Simulation summary

LDA run on Ag4Se5Sn in I4/m, (001) face, film thickness 5.5 Å (remark: doubtful) finished: electron work function = 5.59 eV
PET-OMAD-S (machine-learned potential) run on C8La in P6/mmm, (10-10) face, film thickness 8.6 Å finished: surface formation energy = 2.25 J m-2
PBEsol run on Cr8W in I4/mmm, (110) face, film thickness 18.2 Å finished: density of electronic states g(E) within roughly 0.2 eV on either side of the Fermi level = 0.855 states/eV per atom
MS-B86bl run on Mo2Re2S5Te3 in Pm, neutral Te monovacancy (site 3 of 3), 48-atom simulation cell, with respect to the elemental phases (remark: doubtful: it includes the strain energy of another functional's geometry) finished: ΔEf = 0.63 eV
PET-OMat-S (machine-learned potential) run on CrFe2Rh in I4/mmm finished: G_Hill = 75.91 GPa, Young's modulus (Voigt–Reuss–Hill average) = 194.4 GPa, elastic tensor component C11 = 207.4 GPa, elastic tensor component C12 = 136.2 GPa, elastic tensor component C13 = 111.2 GPa, elastic tensor component C33 = 199.3 GPa
r2SCAN run on GdPdSb in P63mc, (10-10) face, film thickness 11.8 Å finished: density of electronic states g(E) within roughly 0.2 eV on either side of the Fermi level = 0.195 states/eV per atom, spin polarization near the Fermi level = 64.67 %, max. atomic spin moment ms = 7.105 Bohr magnetons
AM05 run on B3W2 in Imm2 finished: density of electronic states g(E) within roughly 0.4 eV on either side of the Fermi level = 0.271 states/eV per atom
PBEsol run on O6PbSc2Zr in Pmn21, F dopant on an O site (site 1 of 4), 1 of 24 replaced finished: total spin magnetic moment of the cell = 1 Bohr magnetons, max. atomic spin moment ms = 0.167 Bohr magnetons
r2SCAN run on diniobium carbide in P-3m1, (10-10) face, film thickness 5.4 Å finished: density of electronic states g(E) within roughly 0.2 eV on either side of the Fermi level = 0.950 states/eV per atom
HISS run on Ga5HfMg2 in I4/mmm, (100) face, film thickness 4.0 Å (remark: doubtful: it includes the strain energy of another functional's geometry) finished: surface formation energy = 1.07 J m-2
HSE06 run on Co2Ge4Hf3 in C2/m, (010) face, film thickness 7.9 Å finished: density of electronic states g(E) within roughly 0.2 eV on either side of the Fermi level = 0.282 states/eV per atom, spin polarization near the Fermi level = -2.83 %, max. atomic spin moment ms = 1.778 Bohr magnetons
LDA run on YbCuSb in P63/mmc (remark: doubtful) finished: density of electronic states g(E) within roughly 0.4 eV on either side of the Fermi level = 0.105 states/eV per atom
r2SCAN run on Al2Co8TiW in P3m1, neutral Al monovacancy (next to 3 Al, 12 Co and 1 Ti), 36-atom simulation cell finished: density of electronic states g(E) within roughly 0.4 eV on either side of the Fermi level = 0.939 states/eV per atom, spin polarization near the Fermi level = -37.75 %, total spin magnetic moment of the cell = 38.63 Bohr magnetons, max. atomic spin moment ms = 1.813 Bohr magnetons
SevenNet-l3i5 (machine-learned potential) run on HfNiGe in F-43m, (110) surface, 12.3 Å film finished: surface formation energy = 1.57 J m-2
LDA run on Al6CoGa2 in Immm, (001) face, film thickness 12.4 Å (remark: doubtful: it includes the strain energy of another functional's geometry) finished: surface formation energy = 1.07 J m-2
LDA run on ordered W0.8Mo0.2S2 in R3m, As dopant on a S site (site 5 of 10), 1 of 30 replaced (remark: doubtful: it includes the strain energy of another functional's geometry) finished: ΔE_sub = 2.18 eV
r2SCAN+rVV10 run on nickel monosilicide in Pmmn, Mg dopant on a Ni site, 1 of 16 replaced finished: density of electronic states g(E) within roughly 0.4 eV on either side of the Fermi level = 0.322 states/eV per atom
rev-vdW-DF2 run on Ir2NbTiY in I-4m2 finished: density of electronic states g(E) within roughly 0.2 eV on either side of the Fermi level = 0.672 states/eV per atom
HSE06 run on Ca2IrLaSr in P4/mmm, neutral Ca-on-Sr antisite defect, 30-atom simulation cell, with respect to the elemental phases (remark: doubtful: it includes the strain energy of another functional's geometry) finished: ΔEf = -0.01 eV
PET-OMat-S+D3(BJ) (machine-learned potential) run on manganese selenide in P63mc (remark: not the ground state) finished: volume per atom = 24.9 Å³ per atom; vs lab value: volume = 24.70 Å³/atom (diffraction)
r2SCAN run on MnPt7 in I4/mmm, neutral interstitial O, 32-atom simulation cell (remark: doubtful) finished: total spin magnetic moment of the cell = 0.415 Bohr magnetons
r2SCAN run on Ti2V2Si3 in C2/m finished: volume per atom = 14.3 Å³ per atom
HSE06 run on As2PS3Y6 in P-1, Br dopant on a S site (site 2 of 2), 1 of 9 replaced finished: ΔE_sub = 2.18 eV
r2SCAN+rVV10 run on Cu2La2O5 in Pbam finished: density of electronic states g(E) within roughly 0.4 eV on either side of the Fermi level = 0.242 states/eV per atom
HISS run on Pd2Se3Sn in P-3m1, (0001) face, film thickness 15.0 Å (remark: doubtful: it includes the strain energy of another functional's geometry) finished: surface formation energy = 0.26 J m-2
MACE-MPA-0 (machine-learned potential) run on ScIr6Si4 in P-6m2, neutral Ir vacancy (11-fold site), 33-atom cell, from the pure elements finished: ΔEf = 1.76 eV
GAM run on CuMnS4Zr in Imma, neutral Cu-on-Zr antisite defect, 28-atom simulation cell, with respect to the elemental phases (remark: doubtful: it includes the strain energy of another functional's geometry) finished: ΔEf = 4.57 eV
HSE06 run on Cd3Ga2HfO8 in Cm, neutral O monovacancy (site 2 of 8), 28-atom simulation cell finished: calculated maximum gap around the Fermi energy = 1.008 eV, calculated energy of the lowest unoccupied state relative to the highest occupied state = 0.994 eV
HISS run on AgY5 in P4/mmm finished: density of electronic states g(E) within roughly 0.2 eV on either side of the Fermi level = 1.225 states/eV per atom
PBEsol run on lithium azide (LiN3) finished: volume per atom = 10.6 Å³ per atom
vdW-DF-C09 run on AlLaNi in P21/c, Ga dopant on an Al site, 1 of 8 replaced (remark: doubtful: it includes the strain energy of another functional's geometry) finished: ΔE_sub = -0.24 eV
r2SCAN run on chromium in Im-3m, (311) face, film thickness 8.9 Å finished: density of electronic states g(E) within roughly 0.2 eV on either side of the Fermi level = 0.751 states/eV per atom